First-principles data

| formula | symmetry | case | method | remark | result |
|---|---|---|---|---|---|
| pyroxene LiGe2VO6 | - | - | Boltzmann equation in r²SCAN | without scattering by spins | ratio of maximum to minimum directional lattice thermal conductivity at 300 K from the Boltzmann transport equation with the r2SCAN functional 1.26; minimum over directions of the lattice thermal conductivity κl at 300 K from r2SCAN Boltzmann transport 3.33 W m-1 K-1; average lattice thermal conductivity at 300 K (r2SCAN) 3.89 W m-1 K-1 |
| TiCa4N4 | P-1 | - | r²SCAN+rVV10 | - | formation energy per atom -1.4 eV/atom |
| BaSr4O5 | C2/m | - | r²SCAN+rVV10 | - | incompressibility 91 GPa |
| rhombohedral DyOF | - | - | HSE06+D3 | 4f levels left out | calculated energy gap 6.7 eV |
| AlCo6Mn5 | Cmmm | pH: 7 | a Pourbaix diagram (r²SCAN, with tabulated energies of ions and oxides) | - | ΔG_pbx (pH 7, 1.23 V) 3.89 eV/atom; atomic fraction lost to dissolution or gas evolution at pH 7 and 1.23 V (excluding O and H) 0.00 %; volume ratio of oxygen-containing solid products to the parent phase at pH 7 and 1.23 V 2.5 |
| V2Rb4O7 | C2/m | - | r²SCAN+U | - | crystal density 3.69 g/cc; energy above the convex hull of competing phases -13 meV atom⁻¹ |
| Bi3YTe6(0001) surface | R3m | - | r²SCAN+rVV10 | - | surface energy σ 0.2 J/m^2 |
| AuLa2 | Pnma | - | r²SCAN+D4, for the best-conducting or the mean polarisation | above a zero of ε1 at 0.54 eV that is too damped to count | lowest plasmon energy ħω_p (highest-conductivity or averaged polarization) 11.12 eV |
| Ge2Te3 | R-3 | - | rev-vdW-DF2 | - | crystal density 5.35 g/cc; energy above the convex hull of competing phases 101 meV atom⁻¹ |
| ZnHgCa2S4 | I-42m | - | harmonic phonons in HSE06 (as a correction to r²SCAN's) | - | first moment of the normalized HSE06 phonon DOS 182 cm^-1; ZPE (HSE06) 33.8 meV atom⁻¹; wavenumber of the softest cell-doubling phonon with the HSE06 hybrid functional (negative when imaginary) 25 cm^-1; HSE06 maximum phonon frequency ω_max 352 cm^-1; 1D u_rms (Zn, 0 K, HSE06) 0.0509 Å |
| Al2C3N6 | R-3c | - | r2SCAN | - | r2SCAN high-frequency relative permittivity 3.57 |
| Ni3Li5N3 | P-62m | - | r2SCAN | - | magnetization M 0.0 μ_B/atom |
| HfSr6O8 | Fm-3m | - | an optimally tuned hybrid with spin-orbit coupling | - | calculated energy gap 6.2 eV |
| Ga10CdO16 | R3m | - | r2SCAN | - | phonon thermal conductivity κph in the direction where it is highest, from the Boltzmann equation with r2SCAN at 300 K 8.32 W m-1 K-1 |
| Nb7BaO9 | P4/mmm | - | Meep, on r²SCAN | - | WGP extinction ratio at 365 nm 19.3 dB; TM transmittance of the wire-grid polarizer at 365 nm 64 % |
| SnIn2MgAs4 | I-42m | - | r²SCAN+rVV10 | - | incompressibility 58 GPa |
| Sr4GeI4 | C2/m | - | r²SCAN+rVV10 | - | crystal density 4.28 g/cc; energy above the convex hull of competing phases -18 meV atom⁻¹; cohesive energy per atom 3.54 eV/atom |
| Zn2RaO3 | Immm | - | r2SCAN | - | phonon thermal conductivity κph in the direction where it is highest, from the Boltzmann equation with r2SCAN at 300 K 3.52 W m-1 K-1 |
| V3LiO8 | P21/m | - | r2SCAN | - | formation energy per atom -2.5 eV/atom |
| InVNbC | P63mc | - | r2SCAN | - | incompressibility 160 GPa |
| Sn2CdCaAs4 | I-4 | temperature: 300 | Boltzmann equation in PET-MAD, on a structure that the potential relaxed and DFT didn't | - | κC/(κP + κC) at 300 K (phonon BTE, ML potential) 8.15 %; proportion of heat-carrying phonon scattering due to 4-phonon interactions at 300 K (Peierls-Boltzmann equation, machine-learning force field) 11.2 %; Λ at κ_cum/κL = 0.5 (MLP-based phonon BTE, 300 K) 13.9 nm; lattice contribution to the a-axis thermal conductivity at 300 K (MLFF + BTE) 1.59 W m-1 K-1; κL along b at 300 K (BTE, MLIP) 1.59 W m-1 K-1; phonon thermal conductivity along the c axis at 300 K from the BTE with an ML potential 1.35 W m-1 K-1 |
| MgSrBaP2(011) surface | Cmc21 | - | r²SCAN+rVV10 | - | surface energy σ 0.9 J/m^2 |
| ScY2N3 | P-3m1 | - | a photodiode's simulation (drift-diffusion, with HSE06's gap and AMSET on r²SCAN's bands) | - | QE at 355 nm 100 % |
| 6H-MnSrO3 | - | gap: HSE06 | r²SCAN with the gap of HSE06, with independent particles | - | absorber thickness for OD = 3 at λ = 193 nm 107 nm; 193 nm refractive index (RI) of the film 1.68; k_film(193 nm) 1.00 |
| Ir7Dy4Ge6 | Im-3m | - | r2SCAN | 4f moments left out | magnetization M 0.0 μ_B/atom |
| Mg3Pd4Bi | Im-3m | - | r²SCAN+rVV10 | - | magnetization M 0.0 μ_B/atom |
| Ti3Zn2O8(0001) surface | P63mc | - | r²SCAN+U | may be polar | surface energy σ 0.9 J/m^2 |
| In2BeCd4Te8 | I-4m2 | temperature: 300 | r²SCAN+rVV10 | - | phonon thermal conductivity κph in the direction where it is highest, from the Boltzmann equation with r2SCAN at 300 K 3.02 W m-1 K-1; direction-averaged phonon thermal conductivity of the isotopically pure crystal at 300 K from the Boltzmann transport equation with r2SCAN 2.81 W m-1 K-1; four-phonon contribution to the total scattering rate of heat-carrying phonons at 300 K (BTE, r2SCAN) 14.9 %; phonon mean free path at which the normalized cumulative κL reaches 0.5 (BTE with r2SCAN, T = 300 K) 64.1 nm; κL along a at 300 K (BTE, r2SCAN) 2.66 W m-1 K-1; r2SCAN lattice thermal conductivity κL in the b direction at 300 K from the phonon Boltzmann equation 2.66 W m-1 K-1 |
| Ru2ThP2 | Pnma | - | a photodiode's simulation (drift-diffusion, with HSE06's gap and AMSET on r²SCAN's bands) | - | PD bandwidth 2.47 GHz; bandwidth-efficiency product 2.47 GHz; J_sat 520.7 A/cm²; QE at 670 nm 100 % |
| V4ZnCu3O14 | P1 | - | HSE06 | - | thermal-conductivity-weighted median phonon mean free path at 300 K from HSE06 BTE calculations 9.7 nm; four-phonon scattering fraction for heat-carrying phonons at 300 K (BTE, HSE06) 28.6 % |
| Mo2Si | P-31m | - | anisotropic Eliashberg theory in r²SCAN | - | anisotropic Eliashberg Tc (r2SCAN) 0.3 K |
| UNiSe3 | Pnma | - | r2SCAN | - | crystal density 8.29 g/cc; energy above the convex hull of competing phases 45 meV atom⁻¹; cohesive energy per atom 4.58 eV/atom; N(EF) 0.08 per eV per atom |